tetragonal InAlAs2 (P4/mmm) by PET-OMat-S (machine-learned potential) → volume per atom 21.3 A^3/atom
monoclinic In2GaAl2N5 (Cm) by LDA → theoretical lowest direct band-gap energy E_dir 1.331 eV
wurtzite indium phosphide (P63mc) by HSE03 → theoretical energy gap 1.11 eV; vs lab value: InP (P63mc): band gap = 1.42 eV (nanostructure, 300 K, photoluminescence)
LaNbO4 (P-4m2) by GGA-PBE → min. optical phonon freq. at Γ (imag. as negative) -233.6 cm-1
monoclinic Y6InAlN8 (C2/m) by r²SCAN → formation energy from the elements -1.56 eV atom⁻¹
rock-salt CsCl (Fm-3m) by LDA (remark: without LO-TO splitting) → highest optical phonon frequency at Γ 121 cm-1; vs lab value: CsCl (Pm-3m): highest zone-centre phonon = 101 cm⁻¹ (film, far-infrared transmission)
ZrSi (F-43m) by vdW-DF-cx → volume per atom 27.5 A^3/atom; vs lab value: ZrSi (Cmcm): volume = 17.49 Å³/atom (diffraction)
orthorhombic Ni5AuZn6 (Pmmm), (100)-plane biaxial strain: +2% by GGA-PBEsol → density of states within about 0.4 eV of the Fermi energy 0.372 states/eV per atom, strain energy per atom 3.573 meV atom⁻¹, average in-plane stress (tensile positive) 2.156 GPa